DFT results

formula, symmetry, case, method, computed Eg (direct) [eV], experimental value
monoclinic MoW₃S₈, "Pm, #6", "freestanding sheet, 2 layers", HSE06+D3(BJ), 2.213, "Mo0.25W0.75S2 (alloy, P63/mmc): band gap 2.27 eV (1 layer, 300 K, scanning tunnelling spectroscopy)"
orthorhombic Al₄GaAsSb₄(100) slab, "Imm2, #44", 4.3 Å film, DFT-HSE06, 2.118, -
HgS, P42/mnm, "(101) surface, 14.4 Å film", DFT-HSE06, 2.965, bulk HgS (P3121): band gap 2.0 eV (red form)
AsO2, Pnma, "sheet, 2 layers", HSE06+D3, 5.391, -